Calculated properties

Nb$_6$Ti$_7$Li$_2$O$_{30}$ (No. 143), uniaxial [1$\bar{1}$00] strain of -1.5% | DD-PBE0 | calculated lowest direct band-gap energy E$_{dir}$ 4.106 eV
SnCu$_4$Ag (No. 216) | r²SCAN | bulk modulus K 124 GPa
MoBi$_2$O$_6$ (No. 41) | HSE06 | calculated E$_g$ 3.04 eV; vs experiment: MoBi2O6 (Pca21): band gap 2.7 eV (approximate value)
W2Te (C2/m) | PBEsol | D(E) averaged from about 0.4 eV below to about 0.4 eV above E$_F$ 0.557 states/eV per atom
Y3AgO (P4/mbm), on the lattice of Y3CuO | HSE06 | calculated E$_g$ 0.00 eV
GaIn$_2$N$_3$ (No. 71) | PBEsol | conduction-band effective mass 0.09 m0
ScB$_3$N$_4$ (No. 38), Imm2 ordering | LDA (remark: doubtful: a label or description may not fit the structure that was computed) | energy difference ΔE with respect to the P$\bar{4}$3m ordered configuration -183.3 meV/atom
MnPd2Ga (I4/mmm) | v2-sregTM | D(E) averaged from about 0.2 eV below to about 0.2 eV above E$_F$ 0.324 states/eV per atom | avg. Fermi velocity v$_F$ 5.818 10⁵ m/s | spin polarisation of the electronic states near the Fermi level -10.73 % | largest local magnetic moment (spin contribution) 3.747 Bohr magnetons
Sr2AuAsO6 (C2/m), -1.5% biaxial strain in the (010) plane | mBJ | calculated E$_g$ 2.56 eV
C$_{18}$H$_{10}$Cl$_2$O$_2$S$_2$ (No. 2) | DD-r2SCANH | calculated lowest direct band-gap energy E$_{dir}$ 2.925 eV; vs experiment: optical gap 2.08 eV (295 K, optical spectroscopy)
NbTi$_3$N$_2$ (No. 74) | r²SCAN | formation energy per atom -1.36 eV per atom
Ba$_2$SeH$_2$ (No. 139), uniaxial [100] strain of +1.6% | r²SCAN | cell volume per atom 24.5 Å³/atom